Computed values

formula & symmetry & case & method & remark & volume [A^3/atom] & experiment \\
\hline
Sn2HfTe6 & P-3m1 & - & optB88-vdW & - & 33 & - \\
AuCd-type PtMo & - & (010) plane strained biaxially by -1.6% & SevenNet-l3i5 (machine-learned potential) & - & 15 & - \\
GaBP2 & P3m1 & (10-10) plane strained biaxially by +2.4% & DFT-r2SCAN & - & 16 & - \\
zinc-blende BP & F-43m & - & mBEEF & - & 12 & volume 11.77 Å³/atom (diffraction) \\
Sr3Sc2O6 & I4/mmm & -2.4% biaxial strain in the (001) plane & rigid-ion Morse (force field) & - & 15 & - \\
Ni4ZrMg & F-43m & - & AM05 & - & 13 & - \\
LaKSe2 & P6_3/mmc & - & r2SCAN+D3(BJ)-ATM & - & 32 & - \\
Ga3AgRh2 & P4/mmm & - & SevenNet-l3i5 (machine-learned potential) & doubtful: it relaxed to a cell whose proportions differ from the given one's by over 8% & 16 & - \\
SnAlMn & Pnma & (001) plane strained biaxially by +1.6% & DFT-PBEsol & - & 15 & - \\
Cu2O & Pn-3m & at 4 GPa & vdW-DF-cx & - & 12 & Cu2O (Pn-3m) at ambient pressure: volume 12.96 Å³/atom (diffraction) \\
epsilon-Ti2N & - & under uniaxial strain of -0.75% in the [110] direction & DFT-r2SCAN & - & 12 & unstrained Ti2N (P42/mnm): volume 12.37 Å³/atom (diffraction) \\
CaNiGe & P4/nmm & - & DFT-r2SCAN & - & 19 & - \\
IrNaSeS & Cm & - & DFT-r2SCAN & - & 19 & - \\
Sc2S & P4/nmm & - & DFT-HSE06 & - & 20 & - \\
I8BrCl3 & P1 & - & PET-OMat-S+D3(BJ) (machine-learned potential) & - & 38 & - \\
MoTiS4 & R3m & under uniaxial strain of -1.6% in the [1-100] direction & HSE06+D3(BJ) & - & 17 & - \\
WRh2Al3 & P4/mmm & - & optPBE-vdW & - & 14 & - \\
In2AgTi2Zr & I4/mmm & - & DFT-PBEsol & - & 19 & - \\
Ga3InN3As & P3m1 & - & DFT-PBEsol & - & 15 & - \\
Sc4Te3 & R-3m & - & vdW-DF2 & - & 28 & - \\
Zn2CuRu & Fm-3m & - & DFT-HSE06 & - & 13 & - \\
Sc2SiTe & R-3m & (10-10) plane strained biaxially by +1% & AM05 & - & 23 & - \\
Sc3InSeTe5 & R3m & - & r2SCAN+D3(BJ) & - & 29 & - \\
Al3La & Pm-3m & - & DFT-r2SCAN & - & 22 & - \\